Computed values

Crystal  Symmetry  System  Functional  Remark  Result  observed
Ni2Zn  Immm  -  r2SCAN-L  -  mean atomic volume 11.4 Å3/atom  -
monoclinic ordered In₀.₂₅Ga₀.₅Al₀.₂₅As  Pm  +1.5% strain applied along the [100] axis  GLLB-SC  -  calculated Eg (direct) 0.556 eV  -
triclinic C₆H₁₆O₄P₂  P1̄  -  r2SCAN+D3(BJ)  doubtful  harmonic average of the effective mass of holes over crystal directions 1.696 m0  -
MoTlOF2  P4/mmm  P4/mmm order  DFT-PBEsol  -  lattice constant a 4.304 angstrom; cell length c 3.841 angstrom; density 8.269 g/cm^3; mean nearest-neighbour (NN) spacing 2.206 angstrom  -
rhombohedral Hf₃CrN₄  R3̄m  -  DFT (LDA)  -  net magnetic moment μ 0.22 μB per atom  -
tetragonal TaPd₆Zn  P4/mmm  -  r2SCAN+SOC  -  mean atomic volume 14.9 Å3/atom  -
NbZn2  I4/mmm  -  DFT-PBEsol  -  mean atomic volume 14.9 Å3/atom  NbZn2 (P63/mmc): volume 15.02 Å³/atom (diffraction)
B2 RhGa  Pm-3m  -  PBEsol+DMFT  -  largest local d moment surviving at long times in the paramagnet 0.042 μB; largest instantaneous d-shell magnetic moment 1.172 μB; m*/m_band 1.091  -
tetragonal CaBi₂Ta₂O₉  I4/mmm  -  DFT (LDA)  doubtful: it includes the strain energy of another functional's geometry  E_f -2.77 eV per atom  -
orthorhombic TiIr  Pmma  -  MACE-MPA-0 (machine-learned potential)  -  E_f -0.84 eV per atom  -
hexagonal Mn₆NiBi₂  P6̄2m  -  HSE03  doubtful  net magnetic moment μ 0.05 μB per atom  -
tetragonal Hf₃FeIr₂  P4/mmm  -1.2% biaxial strain parallel to (001)  DFT-r2SCAN  doubtful  near-Fermi-level density of states (DOS, window half-width ≈ 0.2 eV) 0.510 states/eV per atom  -
CS2  Pa-3  -1.6% biaxial strain in the (001) plane  AK13  -  calculated Eg (direct) 3.828 eV  -
Mg3ZnS3Te  Pm  -  PBE0  -  strong-absorption onset (α = 10 μm⁻¹) 4.735 eV; reflectivity at 589 nm 13.52 %; refractive index n (λ = 589 nm) 2.163; extinction coefficient at 589 nm 0.000; refractive index n (λ = 193 nm) 2.769; extinction coefficient at 193 nm 1.196  -
rhombohedral Cr₂Co₃Sn₂  R3m  +1% biaxial strain parallel to (0001)  CHGNet 0.3.0 (machine-learned potential)  -  mean atomic volume 14.8 Å3/atom  -
C4Cl4S3  P-1  -1.5% biaxial strain in the (001) plane  PBE0  -  calculated Eg (direct) 4.025 eV  -
ε-Fe₃Ge  -  spin-parallel state  DFT (LDA)  -  net magnetic moment μ 1.50 μB per atom  Fe3Ge (Ni3Sn type (D019), P63/mmc): saturation moment per atom 1.65 μB (extrapolated to 0 K)
monoclinic CCl₃F₃Si  C2/m  under 3 GPa pressure  rVV10  without LO-TO splitting  highest Γ-point phonon frequency 1150 cm⁻¹  -
monoclinic RbAlI₄O₁₂  C2  -  DFT-HSE06  -  mean atomic volume 17.1 Å3/atom  -
hexagonal CrMoP₂  P6̄m2  P6̄m2 ordered phase, 12% dissimilar pairs  DFT-HSE06  -  near-Fermi-level density of states (DOS, window half-width ≈ 0.4 eV) 0.327 states/eV per atom  -
hexagonal MnAl₆Ga₂  P6̄2m  -  DFT-HSE06  doubtful: it includes the strain energy of another functional's geometry  E_f 0.11 eV per atom  -
tetragonal Cu₂ScIn₅P₄S₄  I4̄2m  -  DFT-PBEsol  -  mean atomic volume 23.1 Å3/atom  -
cubic SeF₆  Im3̄m  under 6 GPa pressure  r2SCAN+D3(BJ)  -  lowest zone-center optical phonon frequency (negative if imaginary) -104.5 cm⁻¹  -
rhombohedral NiTeBr  R3m  -  DFT (LDA)  -  calculated energy gap 0.00 eV  -